DFT results

With r2SCAN+rVV10, we obtain for rhombohedral NdSb3Te6 [R3m, #160] (remark: 4f moments left out) a magnetic moment of 0.0 μB per atom. Calculations on BaBPO5 [P3221] with r2SCAN0 yield a magnetic moment of 0.0 μB per atom. With r2SCAN+rVV10, we obtain for rhombohedral CsErSe2 [R-3m, #166] (remark: 4f moments left out) a magnetic moment of 0.0 μB per atom. With r2SCAN meta-GGA, we obtain for D022 TaNi3 a magnetic moment of 0.0 μB per atom. With r2SCAN meta-GGA, we obtain for rhombohedral Ba3La4O9 [R3, #146] a magnetic moment of 0.0 μB per atom. With r2SCAN+rVV10, we obtain for TmCoI [P-3m1] (remark: 4f moments left out; the magnetic order is undecided) a magnetic moment of 0.4 μB per atom. Calculations on monoclinic Ba8Sb4O17 [Cm, #8] with r2SCAN meta-GGA yield a magnetic moment of 0.0 μB per atom. With r2SCAN+rVV10, we obtain for monoclinic AsSeI [P21/c, #14] a magnetic moment of 0.0 μB per atom. Calculations on triclinic Ni5(PO4)4 [P-1, #2] with r2SCAN+U yield a magnetic moment of 0.0 μB per atom. Calculations on orthorhombic Zr2Zn2Al [Cmmm, #65] with r2SCAN meta-GGA yield a magnetic moment of 0.0 μB per atom. Calculations on breithauptite (nickel antimonide) [P63/mmc, #194] with OFR2 yield a magnetic moment of 0.0 μB per atom. With r2SCAN+rVV10, we obtain for monoclinic BaAlBO4 [Cm, #8] a magnetic moment of 0.0 μB per atom. With r2SCAN meta-GGA, we obtain for C15b ZrNi5 a magnetic moment of 0.3 μB per atom. Calculations on rhombohedral Sc2SiTe [R-3m, #166] with r2SCAN meta-GGA yield a magnetic moment of 0.0 μB per atom. Calculations on CaTiF5 [C2/c] with r2SCAN+U+rVV10 (remark: the magnetic order is undecided) yield a magnetic moment of 0.1 μB per atom. Calculations on defect chalcopyrite zinc gallium telluride [I-4, #82] with HSE06+D3 yield a magnetic moment of 0.0 μB per atom. Calculations on triclinic Li2Cr4Si4O13 [P-1, #2] with r2SCAN+U yield a magnetic moment of 0.0 μB per atom. With HSE06 hybrid DFT, we obtain for beta-sodium ferrite a magnetic moment of 0.0 μB per atom. In experiments on NaFeO2 (R-3m), the saturation moment per atom is 1.25 μB (in a saturating field, pulsed-field magnetization to 25 T). Calculations on cubic Rb2LiFeF6 [Fm-3m, #225] with r2SCAN+U yield a magnetic moment of 0.0 μB per atom. Calculations on monoclinic Ag2SnF7 [C2/c, #15] with r2SCAN+rVV10 yield a magnetic moment of 0.0 μB per atom. Calculations on tetragonal CuAuSn [I4/mmm, #139] with DFT (PBEsol) yield a magnetic moment of 0.0 μB per atom. With r2SCANh, we obtain for orthorhombic NaCu2TaS4 [Ama2, #40] a magnetic moment of 0.0 μB per atom. Calculations on Rb2Li2SiO4 [P-1] with r2SCAN meta-GGA yield a magnetic moment of 0.0 μB per atom. With r2SCAN meta-GGA, we obtain for α-pentatantalum trisilicide [I4/mcm, #140] a magnetic moment of 0.0 μB per atom. Calculations on AgBi3S5 [C2/m] with HSE06 hybrid DFT yield a magnetic moment of 0.0 μB per atom. Calculations on hexagonal Mg3BN3 (magnesium boron nitride) [P63cm, #185] with r2SCAN meta-GGA yield a magnetic moment of 0.0 μB per atom. With r2SCAN meta-GGA, we obtain for monoclinic InRuO4 [P2/c, #13] a magnetic moment of 0.0 μB per atom. With r2SCAN+rVV10, we obtain for Cu2HgSnTe2Se2 [C2] a magnetic moment of 0.0 μB per atom. With rev-vdW-DF2, we obtain for As2Se2S [C2/m] a magnetic moment of 0.0 μB per atom. With r2SCAN+U+rVV10, we obtain for cubic CaCu3Ge4O12 [Im-3, #204] a magnetic moment of 0.1 μB per atom. With HSE06+D3, we obtain for monoclinic Cu2Ga2Te3S [C2, #5] a magnetic moment of 0.0 μB per atom. Calculations on orthorhombic NbWB2 [Amm2, #38] with r2SCAN meta-GGA yield a magnetic moment of 0.0 μB per atom.